DFT results

- Pb3SSe2 (space group P-3m1, #164): HSE06 energy of formation -0.59 eV per atom
- L10 FePt, at 6 GPa: LDA volume 12.8 Å³ per atom [lab value: FePt (P4/mmm) at ambient pressure: volume 13.70 Å³/atom (diffraction)]
- Ce3Ni2O6 (space group I4/mmm, #139): PBEsol+SOC (remark: doubtful) net moment 0.14 μB per atom
- In3AlP3Sb (space group R3m): r2SCAN+D3(BJ) theoretical band gap 0.73 eV
- NbZr3C2N2 (space group Cmmm, #65), on the lattice of HfZr3C2N2: r²SCAN density of states within about 0.2 eV of the Fermi level 0.321 states/eV per atom
- RbLaSTe (space group R3m, #160): WC volume 34.5 Å³ per atom
- CsAuH3 (space group I4/mmm, #139): BLYP (remark: doubtful) mean electron mass 0.49 electron masses
- KAlSiO4 (space group I-4, #82): HSE06+BSE binding energy of the lowest direct exciton 1.087 eV, refractive index at 589 nm with excitons 1.593 [lab value: KAlSiO4 (kalsilite, P63): refractive index 1.542 (at 589 nm)]
- Hf4CN3 (space group Pmmm, #47): PET-OMAD-S (machine-learned potential) bulk modulus 258 GPa
- LaCl2I (space group R-3m, #166): r2SCAN+D3(BJ) energy of formation -2.47 eV per atom
- ScAgTe2 (space group R3m, #160): LDA volume 27.0 Å³ per atom
- LaAgMgAl4 (space group P4/mmm, #123), on the lattice of LaAgMgIn4: HSE12s (remark: without LO-TO splitting) top optical phonon 216 cm⁻¹
- ordered In0.5Al1.5PBi (space group Amm2, #38): PBEsol shear modulus (Hill average) 26.74 GPa, Young's modulus (Hill average) 69.24 GPa, highest zone-centre vibration of the computed cell 369.3 cm⁻¹, Poisson's ratio (Hill average) 0.295, longitudinal speed of sound in a polycrystal 4.194 km/s, transverse speed of sound in a polycrystal 2.262 km/s
- ordered Cd0.5Zn0.5S (space group P-4m2, #115): r²SCAN lattice constant a 3.957 Å, lattice constant c 5.709 Å, density 4.494 g/cm³, mean distance to the nearest neighbour 2.398 Å, shortest distance from S to its first shell of neighbours 2.354 Å, longest distance from S to its first shell of neighbours 2.531 Å
- ordered Zn0.5Cd0.25Hg0.25S0.75Se0.25 (space group Pm, #6), -2.4% biaxial strain in the (001) plane: Stillinger-Weber (force field) (remark: without LO-TO splitting) top optical phonon 451 cm⁻¹
- Ba2CaS3 (space group Immm): PET-OMAD-S (machine-learned potential) bulk modulus 46 GPa